Simulation summary

compound	symmetry	system	functional	Pourbaix decomposition energy at pH 7 and 1.23 V [eV per atom]	fraction of atoms, not counting oxygen and hydrogen, that pass into solution or the gas phase at pH 7 and a potential of 1.23 V [%]	volume of O-bearing solid corrosion products normalized to the volume of material consumed (pH 7, 1.23 V)
orthorhombic Ca$_2$InN	Cmcm, orthorhombic	pH: 7	a Pourbaix diagram (r2SCAN+rVV10, with tabulated energies of ions and oxides)	4.42	75	0.7
tetragonal In$_2$BiAs	P-4m2, tetragonal	pH: 7	a Pourbaix diagram (r2SCAN+rVV10, with tabulated energies of ions and oxides)	4.05	0.00	1.5
tetragonal Ca$_4$Cd$_3$Pb	I4/mmm, tetragonal	pH: 7	a Pourbaix diagram (r2SCAN, with tabulated energies of ions and oxides)	4.71	88	0.2
tetragonal CaNi$_2$Ge$_2$	I4/mmm, tetragonal	pH: 7	a Pourbaix diagram (r2SCAN, with tabulated energies of ions and oxides)	4.16	100	0.0